Calculated properties

Formula  Space group  Case  Functional  Remark  Result  lab value
rhombohedral KNaSb2O6  No. 146  point defect Na_K^×, 40-atom cell  HSE06@PBE  -  computed widest gap in the density of states around E_F 4.159 eV; computed highest occupied to lowest unoccupied eigenvalue gap 4.159 eV  -
trigonal WMoS2Se2  No. 156  -  LDA (VWN)  -  computed widest gap in the density of states around E_F 0.781 eV; computed highest occupied to lowest unoccupied eigenvalue gap 0.781 eV  WMoS2Se2 (alloy, P63/mmc): optical gap 1.74 eV (nanostructure, UV-Vis absorbance)
BiSb3Se2Te4  -  point defect Ti_Sb (site 2 of 3) in a sheet, 1 in 6  HSEsol  doubtful: the step to a band edge, which was taken from another method's bands, may not hold here  computed widest gap in the density of states around E_F 0.409 eV; computed highest occupied to lowest unoccupied eigenvalue gap 0.409 eV  -
rhombohedral LaYAl2O6  No. 155  point defect Pb_Al, 1 in 8  HSE06@PBE  doubtful  computed widest gap in the density of states around E_F 2.986 eV  -
sinoite (Si2N2O)  -  -  DFT (PBEsol)  -  computed widest gap in the density of states around E_F 4.935 eV; computed highest occupied to lowest unoccupied eigenvalue gap 4.935 eV  -
rhombohedral In2GaAlP4  No. 160  point defect Ga_In^× (site 2 of 2), 32-atom cell  HSE06@PBE  -  computed widest gap in the density of states around E_F 1.624 eV; computed highest occupied to lowest unoccupied eigenvalue gap 1.624 eV  undoped Al0.25Ga0.25In0.5P (alloy, F-43m): band gap 2.25 eV (disordered alloy, at direct-indirect crossover composition)
ScHO2  Cmc21  -  DFT (LDA)  -  computed widest gap in the density of states around E_F 4.347 eV; computed highest occupied to lowest unoccupied eigenvalue gap 4.347 eV  -
hexagonal Ga2TeSe  No. 186  point defect V_Se^×, 32-atom cell  HSE06@PBE  -  computed widest gap in the density of states around E_F 0.561 eV; computed highest occupied to lowest unoccupied eigenvalue gap 0.561 eV  GaTe0.5Se0.5 (alloy, monoclinic, C2/m): band gap 1.8 eV (nanostructure, photoluminescence)
trigonal Sn3SSe5  No. 157  -  DFT (r2SCAN)  -  computed widest gap in the density of states around E_F 1.037 eV; computed highest occupied to lowest unoccupied eigenvalue gap 1.037 eV  Sn3SSe5 (alloy, P-3m1): optical gap 1.41 eV (300 K, piezoreflectance)
Al2TeSe  -  sheet  HSEsol  -  computed widest gap in the density of states around E_F 2.347 eV; computed highest occupied to lowest unoccupied eigenvalue gap 2.347 eV  -
rhombohedral MgGeN2  No. 160  point defect N_i^×, 28-atom cell  LAK  doubtful  computed widest gap in the density of states around E_F 0.583 eV  MgGeN2 (Pna21): band gap 4.28 eV (film, optical transmittance)
cubic IrSb3  No. 204  point defect Pb_Sb, 1 in 24  hybrid DFT (HSE06)  -  computed widest gap in the density of states around E_F 0.215 eV; cell spin magnetic moment 1 Bohr magnetons; highest spin magnetic moment among all atomic sites 0.034 Bohr magnetons  -
Cd2SnGeO6  R3  Sb substituting for Ge, 1 in 4  DFT (PBEsol)  -  computed widest gap in the density of states around E_F 0.528 eV; computed highest occupied to lowest unoccupied eigenvalue gap 0.000 eV  -
spinel Hf3N4  -  point defect V_Hf^× (6-fold site), 28-atom cell  hybrid DFT (HSE06)  doubtful: the moment doesn't fit the electron count, so bands are partly filled on this k-mesh  computed widest gap in the density of states around E_F 0.921 eV; computed highest occupied to lowest unoccupied eigenvalue gap 0.000 eV; cell spin magnetic moment 2.5 Bohr magnetons; highest spin magnetic moment among all atomic sites 0.287 Bohr magnetons  undoped Hf3N4 (cubic (c-Hf3N4), I-43d): band gap 1.8 eV
zinc-blende BP  No. 216  point defect V_B^×, 54-atom cell  DFT (PBEsol)  -  computed widest gap in the density of states around E_F 0.457 eV; computed highest occupied to lowest unoccupied eigenvalue gap 0.000 eV  undoped BP (adamantine, F-43m): band gap 2.0 eV (300 K)
trigonal Al3As2Sb  No. 156  point defect V_Al^× (site 3 of 6), 36-atom cell  DFT (PBE)  -  computed widest gap in the density of states around E_F 0.291 eV; computed highest occupied to lowest unoccupied eigenvalue gap 0.000 eV  -
trigonal Al2PAs  No. 156  point defect Sn_As, 1 in 9  DFT (PBE)  -  computed widest gap in the density of states around E_F 1.088 eV; computed highest occupied to lowest unoccupied eigenvalue gap 0.000 eV  -
rhombohedral RbAsF6  No. 148  point defect O_i^×, 24-atom cell  HSE06@PBE  -  computed widest gap in the density of states around E_F 6.577 eV; computed highest occupied to lowest unoccupied eigenvalue gap 6.577 eV  -
B1 BaSe  -  point defect O_i^×, 32-atom cell  HSE03  -  computed widest gap in the density of states around E_F 2.626 eV; computed highest occupied to lowest unoccupied eigenvalue gap 2.626 eV  undoped BaSe (Fm-3m): band gap 3.7 eV
rhombohedral Al3GaO6  No. 146  point defect Cd_Ga, 1 in 4  r2SCAN0  -  computed widest gap in the density of states around E_F 6.103 eV; computed highest occupied to lowest unoccupied eigenvalue gap 0.000 eV; cell spin magnetic moment 1 Bohr magnetons; highest spin magnetic moment among all atomic sites 0.142 Bohr magnetons  Al3GaO6 (alloy, R-3c): band gap 7.88 eV (film, XPS energy-loss onset)
orthorhombic Sr2SnS4  No. 40  point defect V_Sr^× (7-fold site), 28-atom cell  DFT (PBEsol)  -  computed widest gap in the density of states around E_F 1.568 eV; computed highest occupied to lowest unoccupied eigenvalue gap 1.568 eV  -
trigonal WMo3S6Se2  No. 156  -  PBE+D3(BJ)  -  computed widest gap in the density of states around E_F 0.424 eV; computed highest occupied to lowest unoccupied eigenvalue gap 0.424 eV  -
monoclinic Ta3NbO10  No. 6  point defect V_O^× (site 8 of 10), 28-atom cell  DFT (PBEsol)  -  computed widest gap in the density of states around E_F 1.648 eV; computed highest occupied to lowest unoccupied eigenvalue gap 0.221 eV  -
orthorhombic HfTiSi2O8  No. 65  point defect F_i^×, 24-atom cell  PBE0  doubtful  computed widest gap in the density of states around E_F 2.498 eV  -